First-principles data

With hybrid DFT (HSE06), we obtain for MgGa2SSe3 [P1] (+2% uniaxial strain along [001]) a computed band-gap energy of 3.03 eV. When MgO (Fm-3m) is measured, the band gap is 7.8 eV. With DFT (LDA), we obtain for MgO (magnesium oxide) a computed band-gap energy of 4.84 eV. With DFT (r2SCAN), we obtain for cubic cesium lead chloride [Pm-3m, cubic] a frequency of the lowest Γ-point optical mode (negative values denote imaginary frequencies) of 14.32 cm⁻¹. With PBEsol+SOC, we obtain for the neptunium silicide NpSi3 [P4/mmm, tetragonal] (+1.6% biaxial strain parallel to (001)) a DOS within ~0.4 eV of EF of 1.016 states/eV per atom, a maximum atom-resolved spin moment of 1.501 μB and a largest magnitude of the atomic orbital moment μL of 1.167 μB.